Simulation summary

Ga₂PAs (space group No. 216) by PBE => calculated band gap 0.65 eV [observed: Ga2PAs (alloy, F-43m): band gap = 2.0 eV (300 K)]
SnPtSe₄, 2D form, biaxially strained in plane by +1% by HSE06@PBE => calculated band gap 1.55 eV
LaBiAl₂O₆ (space group No. 125) by HSEsol => calculated band gap 3.93 eV
PbSnO₂ (space group No. 160) by HSE06@PBE => calculated band gap 1.73 eV
perovskite-type RbNbO3 (space group Amm2) by HSE06 => calculated band gap 3.50 eV
AlB₇N₆P₂ (space group No. 8) by vdW-DF-cx => calculated band gap 0.58 eV
NaRb₃H₄ (space group No. 47), uniaxial [010] strain of -0.5% by PBE => calculated band gap 2.38 eV
CsTlTiF₆ (space group No. 156) by HSE06 => calculated band gap 5.36 eV
BAlNSb (space group No. 25), at p = 3 GPa by LDA => calculated band gap 0.00 eV
GeSi₃O₈ (space group No. 143) by PBEsol => calculated band gap 5.06 eV
digallium tritelluride (space group No. 166) by r2SCAN => calculated band gap 0.00 eV [observed: Ga2Te3 (sphalerite, F-43m): band gap = 1.35 eV (298 K)]
CaTiO3 (space group Pnma) by LDA => calculated band gap 2.40 eV [observed: band gap = 3.4 eV]